DFT results

* As2CuO4 (space group P4/ncc): r2SCAN+D3(BJ)-ATM (remark: not the ground state) computed band gap 0.6 eV
* N (space group P63/mmc, #194), at 1 GPa: rVV10 lowest optical phonon at the zone centre (negative if imaginary) -72.40 cm⁻¹
* CoRuSc2 (space group Fm-3m, #225): r2SCAN meta-GGA resistivity at 300 K 5 μΩ cm
* SrAl2Te4 (space group I422): GGA-PBEsol formation energy -0.8 eV/atom
* BaRu2O6 (space group P-31m): LAK density of states within about 0.4 eV of the Fermi level 0.595 states/eV per atom
* Ti2NiAl3 (space group R-3m), on the lattice of Ti2PdAl3: r2SCAN meta-GGA (remark: doubtful: a missing or small moment may come from starting with too little spin, or none) density of states within about 0.2 eV of the Fermi level 0.985 states/eV per atom
* Ge2LaPt2Sc (space group P-3m1, #164): GGA-PBEsol computed band gap 0.0 eV
* PrPt5 (space group P6/mmm, #191): GGA-PBEsol density 17.21 g/cm³, mean distance to the nearest neighbour 2.738 Å, lattice constant a 5.333 Å, lattice constant c 4.371 Å, mean distance from the Pr site to its 18 nearest neighbours 3.325 Å [experiment: a = 5.35, c = 4.39 Å (quoted from Pearson's handbooks)]